Simulation summary

formula  space group  observed  functional  remark  result
MgFeInO4  #74  -  r²SCAN+U  -  dE_g/dP 7.5 meV/GPa; calculated band-gap deformation potential dE_g/d ln V -1.26 eV; calculated derivative of the smallest direct gap with respect to ln V -1.36 eV; relative change in magnetic moment per unit volumetric strain, (dM/M)/(dV/V) 0.02; bulk modulus −V(∂P/∂V) 169 GPa
olivine Mn2GeS4  -  -  r2SCAN  -  dE_g/dP -49.6 meV/GPa; calculated band-gap deformation potential dE_g/d ln V 2.92 eV; calculated derivative of the smallest direct gap with respect to ln V 3.10 eV; relative change in magnetic moment per unit volumetric strain, (dM/M)/(dV/V) 0.18; bulk modulus −V(∂P/∂V) 59.0 GPa
double perovskite Sr2ZnMoO6  #87  -  r2SCAN  -  dE_g/dP -13.6 meV/GPa; calculated band-gap deformation potential dE_g/d ln V 2.03 eV; bulk modulus −V(∂P/∂V) 149 GPa
ErHP4O12  P21/c  -  r2SCAN  4f levels left out  dE_g/dP 76.7 meV/GPa; calculated band-gap deformation potential dE_g/d ln V -2.88 eV; calculated derivative of the smallest direct gap with respect to ln V -3.56 eV; bulk modulus −V(∂P/∂V) 37.6 GPa
LaAgTeSe  #166  -  r²SCAN+rVV10  -  dE_g/dP -11.4 meV/GPa; calculated band-gap deformation potential dE_g/d ln V 0.61 eV; calculated derivative of the smallest direct gap with respect to ln V 0.13 eV; bulk modulus −V(∂P/∂V) 53.4 GPa
silver tetracyanoborate  #215  -  r2SCAN  -  dE_g/dP -51.0 meV/GPa; calculated band-gap deformation potential dE_g/d ln V 1.87 eV; calculated derivative of the smallest direct gap with respect to ln V 1.52 eV; bulk modulus −V(∂P/∂V) 36.7 GPa
molybdenum ferrite  #12  -  r²SCAN+U  -  dE_g/dP -1.8 meV/GPa; calculated band-gap deformation potential dE_g/d ln V 0.32 eV; calculated derivative of the smallest direct gap with respect to ln V 0.06 eV; relative change in magnetic moment per unit volumetric strain, (dM/M)/(dV/V) 0.22; bulk modulus −V(∂P/∂V) 183 GPa
kesterite copper zinc tin sulphide  -  bulk modulus 74 GPa (ordered kesterite, 300 K, high-pressure powder XRD)  r2SCAN  -  dE_g/dP 38.9 meV/GPa; calculated band-gap deformation potential dE_g/d ln V -3.00 eV; calculated derivative of the smallest direct gap with respect to ln V -3.00 eV; bulk modulus −V(∂P/∂V) 77.2 GPa
C11H9F2NO3  #4  -  r²SCAN+rVV10  -  dE_g/dP -37.7 meV/GPa; calculated band-gap deformation potential dE_g/d ln V 0.52 eV; calculated derivative of the smallest direct gap with respect to ln V 0.86 eV; bulk modulus −V(∂P/∂V) 13.9 GPa
AgAlSnS4  #82  -  r2SCAN  -  dE_g/dP 80.8 meV/GPa; calculated band-gap deformation potential dE_g/d ln V -2.87 eV; calculated derivative of the smallest direct gap with respect to ln V -0.95 eV; bulk modulus −V(∂P/∂V) 35.5 GPa
nickelous fluoride  #60  NiF2 (P42/mnm): bulk modulus 119 GPa  r²SCAN+U  -  dE_g/dP 1.2 meV/GPa; calculated band-gap deformation potential dE_g/d ln V -0.14 eV; calculated derivative of the smallest direct gap with respect to ln V -0.74 eV; relative change in magnetic moment per unit volumetric strain, (dM/M)/(dV/V) 0.05; bulk modulus −V(∂P/∂V) 118 GPa
Rb4SnS4  #218  -  r²SCAN+rVV10  -  dE_g/dP 132 meV/GPa; calculated band-gap deformation potential dE_g/d ln V -3.01 eV; calculated derivative of the smallest direct gap with respect to ln V -3.01 eV; bulk modulus −V(∂P/∂V) 22.8 GPa
SrTeS3  #33  -  r²SCAN+rVV10  -  dE_g/dP -184 meV/GPa; calculated band-gap deformation potential dE_g/d ln V 5.81 eV; calculated derivative of the smallest direct gap with respect to ln V 5.81 eV; bulk modulus −V(∂P/∂V) 31.7 GPa
CaCrO(AsO4)  #15  -  r²SCAN+U  -  dE_g/dP 13.9 meV/GPa; calculated band-gap deformation potential dE_g/d ln V -1.59 eV; calculated derivative of the smallest direct gap with respect to ln V -1.84 eV; relative change in magnetic moment per unit volumetric strain, (dM/M)/(dV/V) 0.14; bulk modulus −V(∂P/∂V) 115 GPa
CaAuF6  #2  -  r2SCAN  -  dE_g/dP 7.0 meV/GPa; calculated band-gap deformation potential dE_g/d ln V -0.26 eV; calculated derivative of the smallest direct gap with respect to ln V -0.23 eV; relative change in magnetic moment per unit volumetric strain, (dM/M)/(dV/V) -0.09; bulk modulus −V(∂P/∂V) 36.7 GPa
CaCu2O4  Pbcm  -  r2SCAN  -  dE_g/dP -6.0 meV/GPa; calculated band-gap deformation potential dE_g/d ln V 0.44 eV; calculated derivative of the smallest direct gap with respect to ln V -0.10 eV; bulk modulus −V(∂P/∂V) 74.3 GPa
Rb2Ca3Br8  #12  -  r²SCAN+rVV10  -  dE_g/dP 164 meV/GPa; calculated band-gap deformation potential dE_g/d ln V -2.53 eV; calculated derivative of the smallest direct gap with respect to ln V -1.84 eV; bulk modulus −V(∂P/∂V) 15.5 GPa
Ba(N3)2  P21/m  bulk modulus 42 GPa  r2SCAN  -  dE_g/dP 11.1 meV/GPa; calculated band-gap deformation potential dE_g/d ln V -0.43 eV; calculated derivative of the smallest direct gap with respect to ln V -0.43 eV; bulk modulus −V(∂P/∂V) 38.7 GPa
chalcopyrite CGSe  -  bulk modulus 71 GPa (chalcopyrite)  r2SCAN  -  dE_g/dP 64.9 meV/GPa; calculated band-gap deformation potential dE_g/d ln V -4.53 eV; calculated derivative of the smallest direct gap with respect to ln V -4.53 eV; bulk modulus −V(∂P/∂V) 69.9 GPa
SrGeRuO5  #15  -  r2SCAN  -  dE_g/dP -4.1 meV/GPa; calculated band-gap deformation potential dE_g/d ln V 0.50 eV; calculated derivative of the smallest direct gap with respect to ln V 0.50 eV; relative change in magnetic moment per unit volumetric strain, (dM/M)/(dV/V) 0.34; bulk modulus −V(∂P/∂V) 123 GPa
BaMnF5  #19  -  r²SCAN+U  -  dE_g/dP -3.5 meV/GPa; calculated band-gap deformation potential dE_g/d ln V 0.15 eV; calculated derivative of the smallest direct gap with respect to ln V -0.05 eV; relative change in magnetic moment per unit volumetric strain, (dM/M)/(dV/V) 0.02; bulk modulus −V(∂P/∂V) 44.1 GPa
Ca3Mn3N5  #2  -  r2SCAN  -  dE_g/dP -19.3 meV/GPa; calculated band-gap deformation potential dE_g/d ln V 1.98 eV; calculated derivative of the smallest direct gap with respect to ln V 1.18 eV; relative change in magnetic moment per unit volumetric strain, (dM/M)/(dV/V) 0.81; bulk modulus −V(∂P/∂V) 102 GPa
VRuAs  #216  -  r2SCAN  -  dE_g/dP -5.0 meV/GPa; calculated band-gap deformation potential dE_g/d ln V 0.99 eV; calculated derivative of the smallest direct gap with respect to ln V -0.96 eV; bulk modulus −V(∂P/∂V) 198 GPa
Sr4SiAs4  #137  -  r²SCAN+rVV10  -  dE_g/dP -27.6 meV/GPa; calculated band-gap deformation potential dE_g/d ln V 1.32 eV; calculated derivative of the smallest direct gap with respect to ln V 1.32 eV; bulk modulus −V(∂P/∂V) 47.9 GPa